Simulation summary

Q: What does a Pourbaix diagram (r2SCAN+rVV10, with tabulated energies of ions and oxides) give for ordered Bi2Te1.5Se1.5 (P-3m1)?
A: The largest share of its atoms other than O and H that dissolve or leave as gas at pH 7 from −0.7 to 0.7 V is 60 %, the volume of the solids with oxygen that it turns into where it is least stable at pH 7 from −0.7 to 0.7 V, over its own is 0.7 and the largest driving force to decompose in water at pH 7 from −0.7 to 0.7 V is 0.71 eV per atom.

Task: estimate the a Pourbaix diagram (r2SCAN+rVV10, with tabulated energies of ions and oxides) result for BiYOSe2 (P-3m1).
Answer: largest share of its atoms other than O and H that dissolve or leave as gas at pH 7 from −0.7 to 0.7 V 75 %, volume of the solids with oxygen that it turns into where it is least stable at pH 7 from −0.7 to 0.7 V, over its own 0.0 and largest driving force to decompose in water at pH 7 from −0.7 to 0.7 V 0.57 eV per atom

Q: What does a Pourbaix diagram (r2SCAN+rVV10, with tabulated energies of ions and oxides) give for YCuOSe (P4/nmm)?
A: The largest share of its atoms other than O and H that dissolve or leave as gas at pH 7 from −0.7 to 0.7 V is 67 %, the volume of the solids with oxygen that it turns into where it is least stable at pH 7 from −0.7 to 0.7 V, over its own is 0.3 and the largest driving force to decompose in water at pH 7 from −0.7 to 0.7 V is 0.36 eV per atom.

Task: estimate the a Pourbaix diagram (r2SCAN, with tabulated energies of ions and oxides) result for BiRbSe2 (R-3m).
Answer: largest share of its atoms other than O and H that dissolve or leave as gas at pH 7 from −0.7 to 0.7 V 75 %, volume of the solids with oxygen that it turns into where it is least stable at pH 7 from −0.7 to 0.7 V, over its own 0.0 and largest driving force to decompose in water at pH 7 from −0.7 to 0.7 V 0.62 eV per atom